Calculated properties

At the r2SCAN level, Nb₅Sn [No. 164] shows a V/N of 18.5 Å³/atom.
According to r2SCAN+rVV10, SrAu5 [P6/mmm] has a V/N of 20.9 Å³/atom. In the lab, it shows a volume of 21.10 Å³/atom (diffraction).
At the r2SCAN level, Bi₃Nb₁₂WO₃₆ [No. 1] shows a V/N of 12.9 Å³/atom.
According to r2SCAN, Mg₂Zn₃SeS₄ [No. 44] has a V/N of 21.4 Å³/atom.
At the HSE06 level, AlTaO4 [Pbcn] shows a V/N of 10.0 Å³/atom. When it is measured, the volume is 10.06 Å³/atom (diffraction).
At the r2SCAN level, LaIrGeO [No. 129] shows a V/N of 18.5 Å³/atom.
According to r2SCAN+U, Mn₃Cr(PO₄)₄ [No. 6] has a V/N of 11.2 Å³/atom.
At the r2SCAN level, Ag₃Mn(IO₃)₆ [No. 2] shows a V/N of 14.9 Å³/atom. As measured, Ag3Mn(IO3)6 (P-1) has a volume of 14.88 Å³/atom (293 K, diffraction).